Computed values

formula	space group	observed	functional	volume per atom [Å³/atom]
CaYRh4Ge4	P4/mmm	-	r2SCAN	17.6
HoNd$_2$Li$_3$S$_6$	C2/m	-	r2SCAN	21.6
LaSr$_2$N$_2$	R-3m	-	r2SCAN+rVV10	24.8
La4NiRh	P21/m	-	r2SCAN	28.8
Tl$_3$Cs$_2$Sb	C2/c	-	r2SCAN	43.9
Tb$_3$Rb$_3$TeS$_8$	R-3m	-	r2SCAN+rVV10	28.6
ZnPt$_3$Sr$_2$	P6$_3$/mmc	-	r2SCAN	20.0
YZr2InN	P4/mmm	-	r2SCAN	19.5
IrK$_2$Rb$_2$O$_4$	C2/m	-	r2SCAN	20.0
Ag$_2$BaSiTeSe$_3$	P1	-	r2SCAN+rVV10	27.1
Zn$_4$Au$_3$MgY$_2$	P-4m2	-	r2SCAN	19.3
NaKSO$_4$	P-3m1	NaKSO4 (P3m1): volume 13.96 Å³/atom (diffraction)	r2SCAN	13.8